Simulation summary

Task: estimate the rSCAN result for aluminium orthovanadate (Cmmm).
Answer: atomic volume 9.2 A^3/atom

Task: estimate the PET-OMat-S+D3(BJ) (machine-learned potential) result for YAlGa₂N₄ (I-4).
Answer: atomic volume 12.6 A^3/atom

Q: What does PET-OMat-S (machine-learned potential) give for ordered Sn₀.₅Si₀.₅O₂ (Cmmm) ((001) in-plane biaxial strain of +0.75%)?
A: The atomic volume is 10.3 A^3/atom.

Q: What does PET-MAD-S 1.6 (machine-learned potential) give for SrMgOS (R3m) (8 GPa)?
A: The atomic volume is 16.2 A^3/atom.

Task: estimate the r2SCAN result for SrMnOsO4 (I4mm).
Answer: atomic volume 12.8 A^3/atom

Task: estimate the SevenNet-0 (machine-learned potential) result for holmium monobismuthide (Fm-3m).
Answer: atomic volume 31.5 A^3/atom
Measurements on it find a volume of 30.20 Å³/atom (diffraction).

Q: What does PET-MAD-S 1.6 (machine-learned potential) give for Al3GaBi4 (P-43m) (+1% biaxial strain in the (001) plane)?
A: The atomic volume is 32.6 A^3/atom.

Q: What does RPBE give for chalcopyrite copper aluminum selenide (I-42d)?
A: The atomic volume is 23.8 A^3/atom.
In the lab, it shows a volume of 21.54 Å³/atom (diffraction).

Task: estimate the PBEsol result for Cd₂Hg₅Se₇ (R3m).
Answer: atomic volume 28.8 A^3/atom

Q: What does PBEsol give for SrCu₂O₃ (Cmmm) ((010) in-plane biaxial strain of -2.4%)?
A: The atomic volume is 12.7 A^3/atom.

Q: What does PET-OMat-S (machine-learned potential) give for Zr₂TaMoC₄ (C2/m) ((100) in-plane biaxial strain of +1.5%)?
A: The atomic volume is 12.0 A^3/atom.

Task: estimate the PET-OMat-S (machine-learned potential) result for Bi₂RuFeO₆ (R3) ((0001) in-plane biaxial strain of +2%).
Answer: atomic volume 13.4 A^3/atom